PBEsol+D3(BJ) predicts that Si3SnTe8 (C2, no. 5) has a calculated direct band gap of 1.079 eV.
HSE06 predicts that HgPb5S6 (C2/m, no. 12) (biaxial ε∥ = -1.6%, (001) plane) has a calculated direct band gap of 1.381 eV, an energy relative to the unstrained structure of 3.307 meV atom⁻¹ and a mean biaxial stress (tension positive) of -1.254 GPa.
HSE06 gives S2Th (P4/nmm, no. 129) a calculated direct band gap of 1.528 eV.
HSE06 predicts that Al2BIn3P6 (P3m1, no. 156) has a calculated direct band gap of 0.599 eV.
PBEsol predicts that InGa2Al3N6 (P3m1) (-1.5% biaxial strain in the (0001) plane) has a calculated direct band gap of 1.061 eV.
TASK gives Sr2CdBi2 (Cmc21) (on the lattice of Sr2MgBi2) a calculated direct band gap of 0.912 eV.
DD-r²SCANH+SOC predicts that 3R-CuLaO2 (biaxial ε∥ = +1.6%, (10-10) plane) has a calculated direct band gap of 4.603 eV.
RS-DDH gives Cd2Mg3S3Se2 (Imm2, no. 44) a calculated direct band gap of 3.273 eV.
PBE0 predicts that As2Na5Rb (Immm, no. 71) (biaxial ε∥ = -0.5%, (010) plane) has a calculated direct band gap of 0.904 eV.
DSH predicts that orthorhombic tridymite (O2Si) (C2221, no. 20) (biaxial ε∥ = +0.8%, (010) plane) has a calculated direct band gap of 10.62 eV. Experiment gives unstrained O2Si (P42/mnm) an optical gap of 8.75 eV (single crystal, 290 K, optical absorption threshold).
M08-SO gives Al3As6BGa2 (Cm, no. 8) (biaxial ε∥ = +2.4%, (010) plane) a calculated direct band gap of 3.327 eV.
HSE06+D3(BJ) gives C4H8N10S8 (P-1) a calculated direct band gap of 2.021 eV.
r2SCAN predicts that BiOSbTe2 (Cmc21, no. 36) has a calculated direct band gap of 0.568 eV.
HSE06 gives AgAsCaS4 (I-4, no. 82) a calculated direct band gap of 3.040 eV.
PBE0 gives C16H11N3 (P-1, no. 2) (under 2 GPa pressure) a calculated direct band gap of 3.090 eV.
PBE0@PBE gives La2NbO8Ta (Pnc2, no. 30) (under 12 GPa pressure) a calculated direct band gap of 7.055 eV.